Formula & Space group & System & Theory & Remark & Mean atomic volume [Å³ per atom] & experiment \\
\hline
hexagonal Hf$_5$Ge$_3$ & P6$_3$/mcm & ε$_{biax}$ = -1% in the (0001) plane & GGA-PBEsol & - & 18.2 & - \\
cubic LiMnAu$_2$ & Fm$\bar{3}$m & - & SevenNet-l3i5 (machine-learned potential) & - & 16.1 & - \\
orthorhombic B$_4$PAsSb$_2$ & Amm2 & P = 1 GPa & TPSS & - & 15.3 & - \\
Bi2WO6 & Aea2 & - & GGA-PBEsol & - & 13.8 & Bi2WO6 (Pca21): volume 13.55 Å³/atom (diffraction) \\
monoclinic InPS & C2/m & - & r²SCAN+D3(BJ) & - & 24.9 & - \\
tetragonal Na$_2$SnH$_5$F & I4mm & - & SevenNet-0 (machine-learned potential) & doubtful: it relaxed to a cell whose proportions differ from the given one's by over 8% & 13.6 & - \\
monoclinic YIrIn & C2/m & - & GGA-PBEsol & - & 21.6 & - \\
orthorhombic HfZr$_2$PtAu$_2$Al$_3$ & Amm2 & ε$_{biax}$ = -3% in the (001) plane & GGA-PBEsol & - & 17.3 & - \\
hexagonal CaMgGe & P$\bar{6}$2m & [0001] axis strained uniaxially by +2.4% & SOGGA11 & - & 25.3 & - \\
α-cadmium indium selenide & - & - & PET-OMat-S (machine-learned potential) & - & 30.4 & - \\
Sc4YN5 & I4/m & - & GGA-PBEsol & - & 11.8 & - \\
Hg4Zn3Te7 & R3m & R3m order with 29% unlike pairs & GGA-PBEsol & - & 31.7 & - \\
CoIn2TiO6 & R3 & +0.75% biaxial strain in the (0001) plane & PET-OMat-S (machine-learned potential) & - & 12.0 & - \\
cubic Cu$_7$Cd & Fm$\bar{3}$m & [001] axis strained uniaxially by +0.75% & r²SCAN & - & 12.6 & - \\
trigonal In$_5$AlP$_5$Sb & P3m1 & - & PET-OMat-S (machine-learned potential) & - & 26.9 & - \\
antiperovskite Ba$_3$SnO & - & [001] axis strained uniaxially by +1.5% & r²SCAN & - & 32.9 & unstrained Ba3SnO (Pm-3m): volume 32.34 Å³/atom (diffraction) \\
ZrV6Mn2 & C2/m & - & PET-OMat-S (machine-learned potential) & - & 13.7 & - \\
Ag2CdGeSSe3 & No. 38 & - & r²SCAN & - & 25.5 & - \\
HgAg4 & Immm & - & HSE & - & 18.5 & - \\
rock-salt indium antimonide & Fm$\bar{3}$m & P = 1 GPa & rSCAN & - & 27.7 & InSb (F-43m) at ambient pressure: volume 33.85 Å³/atom (diffraction) \\
tetragonal CuAuLi$_8$ & I4$_1$/a & ε$_{biax}$ = +1% in the (001) plane & HSE12s & - & 16.7 & - \\
TiCo4Pt & F-43m & - & r²SCAN & doubtful & 12.3 & - \\
triclinic Hf$_3$ZrO$_8$ & P$\bar{1}$ & - & HSE & - & 9.8 & - \\
BaTiAs2O8 & P-3 & +1.5% biaxial strain in the (0001) plane & r²SCAN & - & 14.6 & - \\